Simulation summary

r²SCAN gives breyite (CaSiO3) (P-1) a cell volume per atom of 12.5 A^3/atom. When it is measured, the volume is 13.23 Å³/atom (diffraction).
r²SCAN predicts that Ba2TmNbO6 (Fm-3m) has a cell volume per atom of 14.8 A^3/atom.
r²SCAN gives monoclinic Ba2Cu2ZrS5 (C2/m, No. 12) a cell volume per atom of 22.3 A^3/atom.
r²SCAN gives orthorhombic Ba2LaMn3O7 (Pmmm, No. 47) a cell volume per atom of 14.2 A^3/atom.
r2SCAN+rVV10 predicts that hexagonal FeGa2Al6 (P-62m, No. 189) has a cell volume per atom of 15.3 A^3/atom.
r²SCAN predicts that Ag2InGaO4 (P-3m1) has a cell volume per atom of 13.3 A^3/atom.
r²SCAN gives Al4CO4 (Cmc21) a cell volume per atom of 12.4 A^3/atom. Experimentally, it has a volume of 12.46 Å³/atom (diffraction).
r2SCAN+rVV10 gives LuGaO3 (P63cm) a cell volume per atom of 11.7 A^3/atom.